First-principles data

formula, space group, case, functional, result, expt.
TaMoPt2Se8, P-6m2, uniaxial strain ∥ [1-100]: -0.8%, r2SCAN+rVV10, cell length a 3.438 Å; lattice parameter c 25.08 Å; ρ_calc 8.360 g/cm3; mean nearest-neighbour distance 2.548 Å; shortest Se–X distance (X in the first shell) 2.500 Å; longest Se bond length in the first coordination shell 2.594 Å, -
SrAg3AuSb2, R3m, -, GGA-PBEsol, cell length a 4.693 Å; lattice parameter c 24.66 Å; ρ_calc 9.019 g/cm3; mean nearest-neighbour distance 2.856 Å, -
ScCoNiSi3, I4/mmm, -, GGA-PBE, cell length a 3.829 Å; lattice parameter c 23.36 Å, -
Y2TaNbO8, C222, -1.2% uniaxial strain along [001], GGA-PBE, cell length a 5.725 Å; b-axis lattice constant 11.15 Å; lattice parameter c 5.617 Å; ρ_calc 5.371 g/cm3; mean nearest-neighbour distance 2.025 Å; shortest Y–X distance (X in the first shell) 2.160 Å, -
Cu2CdSiSe4, I-4, +2.4% biaxial strain in the (001) plane, GGA-PBEsol, cell length a 5.744 Å; lattice parameter c 10.88 Å; ρ_calc 5.400 g/cm3; mean nearest-neighbour distance 2.390 Å; shortest Cd–X distance (X in the first shell) 2.620 Å; longest Cd bond length in the first coordination shell 2.620 Å, -
Zr5Sn3Se, P63/mcm, -1.6% biaxial strain in the (0001) plane, GGA-PBEsol, cell length a 8.405 Å; lattice parameter c 6.048 Å; ρ_calc 8.000 g/cm3; mean nearest-neighbour distance 2.811 Å; shortest Zr–X distance (X in the first shell) 2.670 Å; longest Zr bond length in the first coordination shell 3.226 Å, -
GeF2, P212121, uniaxial strain ∥ [001]: +4.5%, rev-vdW-DF2, cell length a 4.536 Å; b-axis lattice constant 5.142 Å; lattice parameter c 8.314 Å; ρ_calc 3.789 g/cm3; mean nearest-neighbour distance 1.902 Å; shortest F–X distance (X in the first shell) 1.893 Å, "GeF2 (P212121): a = 4.682, b = 5.158, c = 8.312 Å (diffraction, on the paper's own axes); unstrained GeF2 (orthorhombic, P212121): density = 3.64 g/cm³ (298 K)"
ZrSnS4, P2/m, at 1.5 GPa, PBE+D3(BJ), cell length a 5.567 Å; b-axis lattice constant 3.617 Å; lattice parameter c 6.353 Å; ρ_calc 4.392 g/cm3; mean nearest-neighbour distance 2.545 Å; shortest Zr–X distance (X in the first shell) 2.544 Å, -